r2SCAN gives LaYB4C4 (P4/m) a volume of 11 Å³/atom. PBEsol predicts that a (110)-oriented Ga4Pt surface (Ccce, No. 68) (10.1 Å thick film) has a work function of 4.2 eV. PBE gives a (001)-oriented PtBaGe surface (P2_13, No. 198) (10.3 Å thick film) a density of states within about 0.2 eV of the Fermi level of 0.575 states/eV per atom. PBEsol gives a (110)-oriented ordered In0.5Al0.5N surface (I-42d, No. 122) (8.4 Å thick film) an ionization energy of 5.3 eV. MACE-MPA-0 (machine-learned potential) predicts that a (010)-oriented PdHfSi surface (Pnma, No. 62) (7.8 Å thick film) has a surface energy of 2.1 J/m2. PBE gives a (001)-oriented t-NbLaO4 surface (11.7 Å thick film) a mean distance to the nearest neighbour of 1.964 Å, a distance between the film's outermost nuclei of 10.57 Å and a shortest distance between two atoms of 1.831 Å. PBE gives Cs2Li2Br3Cl (P4mm) a density of 3.436 g/cm³, a mean distance to the nearest neighbour of 2.798 Å, a lattice constant a of 5.192 Å, a lattice constant c of 9.946 Å, a mean distance from Br to its nearest neighbour of 2.659 Å and a mean distance from Cl to its nearest neighbour of 2.339 Å. PBEsol predicts that AlGa2Ta (I-4m2, No. 119) has a lattice constant a of 3.797 Å, a lattice constant c of 8.640 Å, a density of 9.263 g/cm³, a mean distance to the nearest neighbour of 2.685 Å and a shortest distance between two atoms of 2.685 Å. LDA predicts that a sheet of In2Sb2Se3Te3 (Cm) (1 layer) (remark: doubtful: it includes the strain energy of another functional's geometry) has an energy of formation of -0.2 eV/atom. HSE06@PBE gives a nanosheet of SnPb2O3 (P2_1/m, No. 11) (2 layers thick) an ionization energy of 4.5 eV. PET-OMAD-S (machine-learned potential) predicts that BiNa (P4/mmm, No. 123) has a volume of 28 Å³/atom. HSE06 gives ordered MoVSe0.5Te3.5 (P3m1, No. 156) a largest spin moment on one atom of 1.380 μB. PBE+D3 gives GaSe (P-6m2) a hole mass (harmonic mean over directions) of 0.195 m_e. Experimentally, GaSe (P-6m2) has a hole mass of 1.1 m_e (epsilon (AB stacking), in the basal plane, 85 K, ARPES). r2SCAN gives a (11-20)-oriented AlTi surface (P-6m2, No. 187) (5.8 Å thick film) a density of states within about 0.2 eV of the Fermi level of 0.522 states/eV per atom. PBE gives ordered Ta0.5Nb0.5C (P-6, No. 174) (remark: doubtful: the cell's symmetry or starting geometry may have kept it from a lower structure) an energy of formation of -0.1 eV/atom. r2SCAN predicts that ordered ZnSn0.5Si0.5O3 (R3, No. 146) has a volume of 10 Å³/atom.